Computed values

Calculations on Tl2HgCd3Te5 (space group Cm) with r2SCAN+rVV10, at 300 K with vibrations yield a phonon-corrected volume V at 300 K from the r2SCAN meta-GGA of 34.40 A^3/atom. With r2SCAN, at 300 K with vibrations, we obtain for Ta3BC2 (space group Cmcm) a phonon-corrected volume V at 300 K from the r2SCAN meta-GGA of 11.31 A^3/atom. With r2SCAN+rVV10, at 300 K with vibrations, we obtain for common salt (NaCl) a phonon-corrected volume V at 300 K from the r2SCAN meta-GGA of 22.31 A^3/atom. As measured, NaCl (Fm-3m) has a volume of 22.43 Å³/atom (298 K, diffraction). With r2SCAN, at 300 K with vibrations, we obtain for RaAc2O4 (space group Fd-3m) a phonon-corrected volume V at 300 K from the r2SCAN meta-GGA of 23.21 A^3/atom. Calculations on chalcopyrite CuAlS2 (space group I-42d) with r2SCAN, at 300 K with vibrations yield a phonon-corrected volume V at 300 K from the r2SCAN meta-GGA of 18.55 A^3/atom. In the lab, CuAlS2 (I-42d) shows a volume of 18.57 Å³/atom (diffraction). With r2SCAN, at 300 K with vibrations, we obtain for rock-salt magnesium selenide a phonon-corrected volume V at 300 K from the r2SCAN meta-GGA of 20.85 A^3/atom. With r2SCAN, at 300 K with vibrations, we obtain for La2Er2Mg2InAl (space group P-4m2) a phonon-corrected volume V at 300 K from the r2SCAN meta-GGA of 27.69 A^3/atom. With r2SCAN, at 300 K with vibrations, we obtain for Th3Ga2S2 (space group R-3m) a phonon-corrected volume V at 300 K from the r2SCAN meta-GGA of 23.31 A^3/atom. With r2SCAN, at 300 K with vibrations, we obtain for Zr3OsB4 (space group Pmmm) a phonon-corrected volume V at 300 K from the r2SCAN meta-GGA of 12.23 A^3/atom. Calculations on TeO2F2 (space group P2_1/c) with r2SCAN+rVV10, at 300 K with vibrations yield a phonon-corrected volume V at 300 K from the r2SCAN meta-GGA of 12.58 A^3/atom.